Computed values

Task: estimate the DFT (PBEsol) result for SnSi₂Ge₃ (space group I4̄m2) (biaxially strained by +2% in the (001) plane).
Answer: volume 24.0 Å^3/atom

Q: What does DFT (PBE) give for Sc2GaAl3N6 (space group P-1)?
A: The formation energy is -1.13 eV atom⁻¹.

Q: What does DFT (PBE) give for Pb₂SnTiO₆ (space group P4mm)?
A: The second-order elastic constant C44 is 17.31 GPa, the VRH Poisson's ratio is 0.315, the aggregate compressional wave velocity V_P is 3.800 km/s, the isotropic aggregate V_S is 1.973 km/s, the Debye temperature from elastic wave velocities is 268.2 K and the harmonic mean of the directional hole effective masses is 0.705 m₀.

Task: estimate the PBE+D2 result for hexagonal lithium iodate.
Answer: average high-frequency dielectric constant 3.625, direction-averaged n(0) 1.904 and birefringence (n_e − n_o) -0.141
Experiment gives it an electronic permittivity of 3.61 (in the basal plane, measured optical dielectric tensor), a refractive index of 1.86 (single crystal) and a size of the birefringence of 0.1406 (α, single crystal, at 1060 nm).

Task: estimate the DFT (PBEsol) result for Rb₂GeS₃ (space group C2/m) (biaxially strained by +3% in the (001) plane).
Answer: distance from germanium to the furthest atom in its first coordination sphere 2.305 Å and strain perpendicular to the (001) plane -1.697 %

Q: What does DFT (PBE) give for InGaAl₈As₁₀ (space group Cm) (biaxially strained by +2% in the (100) plane)?
A: The calculated E_g is 0.91 eV.

Q: What does r2SCAN meta-GGA give for Ca3LaTaAl3O12 (space group Amm2) (on the lattice of Sr3LaTaAl3O12)?
A: The average DOS within approximately ±0.4 eV of the Fermi level is 0.244 states/eV per atom.

Task: estimate the DFT (PBE) result for LiLaGeP₂ (space group Pmmm).
Answer: formation energy -0.75 eV atom⁻¹

Task: estimate the PET-OMAD-S (machine-learned potential) result for ordered CoGe₀.₂₅Si₀.₇₅ (space group R3) (-2.25% (0001) biaxial strain, out-of-plane dimension fixed).
Answer: E_strain 18.31 meV per atom and ⟨σ_∥⟩ (tension positive) -12.73 GPa

Task: estimate the WC result for MnFePd3Pt3 (space group P2/m).
Answer: average DOS within approximately ±0.2 eV of the Fermi level 0.772 states/eV per atom, spin polarization near E_F -1.10 % and maximum spin magnetic moment on a single atom 3.643 μB

Q: What does PBE+D3(BJ)+SOC give for a sheet of InS (+2.4% uniaxial strain along a shortest lattice vector)?
A: The electron affinity (EA) is 4.45 eV.

Q: What does DFT (PBEsol) give for Sb2S (space group Cmce) (at 2 GPa)?
A: The distance from antimony to the furthest atom in its first coordination sphere is 3.171 Å and the ΔV/V is -4.046 %.

Task: estimate the DFT (PBEsol) result for LiTi₃O₆ (space group P3̄m1).
Answer: average DOS within approximately ±0.2 eV of the Fermi level 0.537 states/eV per atom, spin polarization near E_F 76.70 % and maximum spin magnetic moment on a single atom 0.302 μB

Q: What does DFT (PBE) give for ordered Na₀.₂₅Rb₀.₇₅H (space group Pmmm) (uniaxial strain ε = +1% along [010])?
A: The unit-cell edge length a is 4.008 Å, the lattice parameter b is 5.896 Å, the lattice constant c is 8.218 Å, the mass per unit volume is 2.423 g/cc, the average nearest-neighbour interatomic distance is 2.787 Å and the shortest bond length from Rb to its first coordination sphere is 2.802 Å.

Q: What does DFT (PBEsol) give for geikielite (magnesium titanate) (uniaxial strain ε = -2% along [112̄0])?
A: The mean transverse strain ε_trans is 0.629 %.

Q: What does GFN1-xTB (tight binding) give for Mo2S3Se (space group P-6m2) (remark: doubtful: it relaxed to a cell whose proportions differ from the given one's by over 8%)?
A: The calculated direct gap E_g,dir is 0.392 eV.

Task: estimate the DFT (PBE) result for ordered Hf₀.₅Zr₀.₅O₂ (space group P4̄m2) (ε = +1.6% along [110], all other strain components zero).
Answer: electron band mass 0.87 m₀

Q: What does LAK give for Ba₂CaHf₃O₉ (space group Amm2)?
A: The electron band mass is 0.65 m₀.

Task: estimate the DFT (PBE) result for a 2D sheet of HfSe₂ (hafnium diselenide) (in-plane strain: +2%, biaxial).
Answer: ionisation energy 5.74 eV

Q: What does DFT (PBE) give for a 2D sheet of TiSeTe (at the lattice parameters of HfSeTe) (remark: doubtful)?
A: The average DOS within approximately ±0.2 eV of the Fermi level is 0.277 states/eV per atom.

Task: estimate the DFT (PBEsol) result for chalcopyrite copper gallium diselenide (at 4 GPa).
Answer: softest optical mode frequency at q = 0 (negative if unstable) 54.51 cm⁻¹

Q: What does r2SCAN+D3(BJ) give for ordered AlP₀.₅As₀.₅ (space group R3m) (uniaxial strain ε = -1.5% along [11̄00])?
A: The volume is 21.2 Å^3/atom.

Q: What does DFT (PBE) give for ordered Ga₀.₅Al₀.₅N (space group Ima2)?
A: The volume is 11.2 Å^3/atom.

Q: What does DFT-LDA give for TaW₂ReSe₈ (space group Pmm2) (remark: doubtful: it includes the strain energy of another functional's geometry)?
A: The formation energy is -0.55 eV atom⁻¹.